NaCl-type ErS: calculated and measured properties

Volume: calculated: DFT (r2SCAN) 20.13 Å³/atom; DFT-PBEsol 19.52 Å³/atom | lab: 20.15 Å³/atom (diffraction)
Density: calculated: DFT-PBEsol 8.48 g/cm³; DFT (r2SCAN) 8.22 g/cm³ | lab: 8.38 g/cm³
Bulk modulus: calculated: DFT (r2SCAN) 110 GPa | lab: 101.5 GPa (static compression)